DFT results

According to DFT-PBEsol, C3 V1 W1 Zr1 (space group P3m1) has a formation energy from the elements of -0.4 eV/atom. According to LAK, Ba1 O6 Pb1 Sr1 Zr1 (space group F-43m) has a formation energy from the elements of -2.8 eV/atom. According to MACE-MPA-0 (machine-learned potential), B1 In1 N2 (space group Pmmn) has a formation energy from the elements of -0.1 eV/atom. At the SevenNet-l3i5+D3(BJ) (machine-learned potential) level, Hf1 O6 Pb2 Zr1 (space group P4mm) shows a formation energy from the elements of -2.6 eV/atom. At the DFT (LDA) level, Ba2 La1 O6 Ru1 (space group C2/m) (remark: doubtful: it includes the strain energy of another functional's geometry) shows a formation energy from the elements of -2.8 eV/atom. At the DFT-PBE level, Au1 Ge2 Pt1 Zn2 (space group R-3m) shows a formation energy from the elements of -0.3 eV/atom. According to DFT (LDA), Hf4TiB5 (space group Immm) (remark: doubtful: it includes the strain energy of another functional's geometry) has a formation energy from the elements of -0.4 eV/atom. At the PW91 level, Mg5Zn3O8 (space group R3m) shows a formation energy from the elements of -2.4 eV/atom. According to DFT-PBEsol, Mg2 S1 Se1 (space group P-4m2) (remark: doubtful: it includes the strain energy of another functional's geometry) has a formation energy from the elements of -1.3 eV/atom. According to DFT-PBE, Al1 Fe1 S7 Tb3 (space group P63) has a formation energy from the elements of -1.9 eV/atom. At the DFT-r2SCAN level, Cu1 Ta1 Zr1 (space group I4mm) shows a formation energy from the elements of 0.0 eV/atom. According to DFT (LDA), O6 Pb3 Se1 (space group Cmcm) has a formation energy from the elements of -1.0 eV/atom. According to DFT-PBEsol, T-yttrium tantalate has a formation energy from the elements of -3.4 eV/atom. Experimentally, YTaO4 (M' monoclinic, P2/c) has a formation enthalpy of -2067 kJ/mol (powder, 298 K, oxide melt solution calorimetry with literature oxide enthalpies). According to DFT-PBEsol, Cu1 O2 Zn1 (space group P3m1) has a formation energy from the elements of -1.0 eV/atom. At the DFT-r2SCAN level, Sn2GeGa5 (space group P3m1) shows a formation energy from the elements of 0.1 eV/atom. According to WC, GaBP2 (space group R3m) (remark: doubtful: it includes the strain energy of another functional's geometry) has a formation energy from the elements of -0.2 eV/atom.